First-principles data

As measured, YNbO4 (C2/c) has a volume of 12.22 Å³/atom (diffraction). Within PBE, YNbO4 (yttrium niobium oxide) [P-4m2] is found to have a volume of 12 Å³/atom.